MgCN2 (R-3m) by r2SCAN meta-GGA => ε_∞ 3.21, frequency of the softest optical mode at the Brillouin-zone center 260 cm-1, highest Γ-point phonon frequency including LO–TO splitting 2284 cm-1
marcasite-type RuTe2 (Pnnm) by r2SCAN meta-GGA => V/N 23.1 Å³ per atom [lab value: volume 22.66 Å³/atom (diffraction)]
Nb4As3N (P63/mmc), spin-orbit: if heavy by r2SCAN with the coupling to phonons => γ (r2SCAN, with SOC correction if any) 8.31 mJ/(mol K²)
ZnKAs (P63/mmc) by r2SCAN+rVV10 => formation energy per atom -0.59 eV/atom